Simulation summary

Measurements on CsICl2 (R-3m) find a volume of 35.27 Å³/atom (diffraction). We ran MACE-MPA-0 (machine-learned potential) on CsICl2 [R-3m] and found that its average volume per atom is 39.1 A^3/atom.
Experiment gives unstrained H3Cu2O3Cl (R-3m) a volume of 10.50 Å³/atom (diffraction). When H3Cu2O3Cl [R-3m] (+0.8% (10-10) biaxial strain) is calculated with GGA-PBEsol, the average volume per atom is 10.4 A^3/atom.
When Al8Cu3Ir [C222] (-3% (010) biaxial strain) is calculated with r²SCAN, the average volume per atom is 14.2 A^3/atom.
When VTiZrSi3 [Amm2] is calculated with GGA-PBE, the average volume per atom is 15.6 A^3/atom.
When Cr2AsBr [P3m1] (P = 4 GPa) is calculated with rVV10, the average volume per atom is 19.4 A^3/atom.
As measured, unstrained ZrO2 (P42/nmc) has a volume of 11.16 Å³/atom (diffraction). We ran r2SCAN+SOC on tetragonal ZrO2 (+3% (001) biaxial strain) and found that its average volume per atom is 11.9 A^3/atom.
We ran LDA on MoGeSi [I4mm] (+0.8% (001) biaxial strain) and found that its average volume per atom is 14.0 A^3/atom.
We ran GGA-PBEsol on HfBi2BaO6 [R32] and found that its average volume per atom is 16.5 A^3/atom.